First-principles data

In6P5As (C2), (100) slab, d_slab = 12.5 Å | PBEsol | calculated smallest direct gap 0.943 eV
pyrophyllite dehydroxylate (Al2Si4O11), 2D sheet, 2-layer slab | LDA | calculated smallest direct gap 4.296 eV
CaPtP (Pmc2_1), (110) slab, d_slab = 3.8 Å | HISS | calculated smallest direct gap 1.164 eV
HfNiGe (F-43m), (110) slab, d_slab = 8.2 Å | r2SCAN | calculated smallest direct gap 0.342 eV
Hg2Zn3Se5 (Imm2), (100) surface, 4.1 Å film | HSE06 | calculated smallest direct gap 2.641 eV
TlInF3 (C2/m), (110) slab, d_slab = 16.7 Å | HSEsol | calculated smallest direct gap 3.357 eV
orthorhombic LaTaO4, (110) slab, d_slab = 11.4 Å | N12-SX | calculated smallest direct gap 5.560 eV
KTaN2 (I-42d), (110) slab, d_slab = 6.1 Å | HSE06 | calculated smallest direct gap 1.657 eV [measured: bulk KTaN2 (Pbca): band gap = 2.5 eV (powder, diffuse reflectance)]
CaO3, (010) film, about 9 Å thick | v2-sregTM | calculated smallest direct gap 2.757 eV
MgZnO2 (P-4m2), (100) surface, 4.9 Å film | HSE06 | calculated smallest direct gap 3.642 eV [measured: MgZnO2 (alloy, P63mc): band gap = 4.5 eV (film)]
Ca4PbTe5 (I4/mmm), (100) slab, d_slab = 9.0 Å | vdW-DF2 | calculated smallest direct gap 1.153 eV
Ga3PAs2 (C2221), (110) surface, 15.9 Å film | WC | calculated smallest direct gap 1.120 eV